Bi2O3 (P-421c): theory against experiment

Bulk modulus: calculated: r2SCAN+rVV10 42 GPa; PET-OMat-S+D3(BJ) (machine-learned potential) 28.98 GPa; DFT-PBEsol 28.97 GPa; DFT-r2SCAN 35 GPa | lab: 38 GPa (powder, synchrotron X-ray diffraction in a diamond anvil cell)
Lattice constant c: calculated: DFT-HSE06 5.666 Å; DFT-PBEsol 5.55 Å; DFT-r2SCAN 5.626 Å | lab: 5.631 Å (β); 5.634 Å (β, metastable phase)
Band gap: calculated: G0W0 with spin-orbit coupling 2.76 eV; vdW-DF-cx 1.53 eV; GW (G0W0@r2SCAN) 2.93 eV; r2SCAN+rVV10 1.94 eV; DFT-PBEsol 1.35 eV; optB88-vdW 1.43 eV; DFT-HSE06 2.68 eV; PW91 1.66 eV; sX-LDA 2.39 eV; DD-r2SCANH 2.98 eV; mBJ 2.54 eV; mTASK 2.88 eV; DFT-r2SCAN 2.09 eV; DFT (LDA) 1.57 eV | lab: 2.58 eV (β, indirect)